Calculations on Ti<sub>4</sub>Al<sub>2</sub>CN [P-3m1] with LDA yield a calculated bandgap of 0.00 eV.
Calculations on TiMo<sub>2</sub> [P-3m1] with r2SCAN yield a directionally averaged resistivity–mean free path product of 7.009 10⁻¹⁶ Ω m², a basal-plane resistivity scaling figure of merit (ρ<sub>0λ</sub>) of 6.859 10⁻¹⁶ Ω m², a ρλ along the c-axis of 7.330 10⁻¹⁶ Ω m², a VRH Poisson's ratio of 0.348, a polycrystalline P-wave velocity of 5.976 km s⁻¹ and a speed of sound (shear waves, polycrystal) of 2.884 km s⁻¹.
With PBEsol, we obtain for K2ICl [P4/mmm] a crystallographic density D<sub>x</sub> of 2.651 g cm⁻³, an average nearest-neighbor distance of 3.352 Å, an avg. distance from Cl to its 6 NNs of 3.352 Å and an avg. distance from I to its 6 NNs of 3.352 Å.
Calculations on BaCd<sub>2</sub>Sb<sub>2</sub> [P-3m1] with PBE (remark: doubtful) yield a density of electronic states g(E) within roughly 0.2 eV on either side of the Fermi level of 0.029 states/eV per atom.
Calculations on LiAlGe [P4/nmm] with PET-OMat-S (machine-learned potential) yield a second-order elastic constant C<sub>44</sub> of 18.15 GPa, a VRH Poisson's ratio of 0.285, a polycrystalline P-wave velocity of 4.543 km s⁻¹, a speed of sound (shear waves, polycrystal) of 2.491 km s⁻¹ and a θ<sub>D</sub>^el of 313.2 K.
With MS2, we obtain for NaTaN2 [R-3m] (remark: doubtful: it includes the strain energy of another functional's geometry) a formation energy of -0.92 eV per atom.
With PBEsol, we obtain for BeZnS<sub>2</sub> [P3m1] a θ<sub>D</sub>^el of 466.4 K.
With r2SCAN, we obtain for hcp Mg [P63/mmc] an intrinsic resistivity at 300 K of 4.1 uOhm cm. In experiments on it, the resistivity is 4.46 μΩ cm (hcp, 273 to 293 K).
With PBEsol, we obtain for magnesium carbodiimide [R-3m] (+1.2% biaxial strain in the (0001) plane) a second-order elastic constant C<sub>13</sub> of 56.45 GPa, a second-order elastic constant C<sub>33</sub> of 360.8 GPa, a second-order elastic constant C<sub>44</sub> of 4.88 GPa, a strain-induced change in total energy of 1.451 meV atom⁻¹, an average in-plane stress (tensile positive) of 1.985 GPa and a VRH Poisson's ratio of 0.371.
Calculations on SrGaSiH [P3m1] (+2% biaxial strain in the (0001) plane) with PBEsol (remark: doubtful) yield an average nearest-neighbor distance of 2.117 Å and a strain component in the direction normal to (0001) of -1.759 %.
With AM05, we obtain for fcc calcium metal a density of electronic states g(E) within roughly 0.2 eV on either side of the Fermi level of 1.291 states/eV per atom, an avg. Fermi velocity v<sub>F</sub> of 3.688 10⁵ m/s, a Drude ħω_p (rms average over x, y and z) of 4.116 eV and a directionally averaged resistivity–mean free path product of 11.93 10⁻¹⁶ Ω m².
Calculations on Ni2Ga3 [P-3m1] with r2SCAN yield a density of electronic states g(E) within roughly 0.2 eV on either side of the Fermi level of 0.252 states/eV per atom, a Drude ħω_p (rms average over x, y and z) of 5.553 eV, an ω<sub>p</sub> (basal plane) of 5.956 eV, a Drude plasma energy ħω_p along the c axis of 4.643 eV, a directionally averaged resistivity–mean free path product of 13.21 10⁻¹⁶ Ω m² and a basal-plane resistivity scaling figure of merit (ρ<sub>0λ</sub>) of 11.62 10⁻¹⁶ Ω m².
With PW91, we obtain for lanthanum hexaboride [Pm-3m] a density of electronic states g(E) within roughly 0.2 eV on either side of the Fermi level of 0.132 states/eV per atom.
Calculations on In2GaN3 [P-3m1] with PBEsol yield a cell parameter a of 3.189 Å, a unit-cell edge length c of 7.842 Å, a crystallographic density D<sub>x</sub> of 8.206 g cm⁻³ and an average nearest-neighbor distance of 2.234 Å.
With PBEsol, we obtain for cubic ruthenium diselenide (at 6 GPa) (remark: doubtful: the gap is so narrow that the bands may be crossed or inverted) a calculated bandgap of 0.13 eV. In the lab, RuSe2 (Pa-3) at ambient pressure shows a band gap of 0.76 eV (single crystal, optical absorption).
With PET-OMat-S (machine-learned potential), we obtain for GaAl<sub>2</sub>P<sub>3</sub> [I-4m2] (+0.8% uniaxial strain along [001]) a strain-induced change in total energy of 0.361 meV atom⁻¹ and an applied uniaxial stress (σ > 0 for tension) of 0.708 GPa.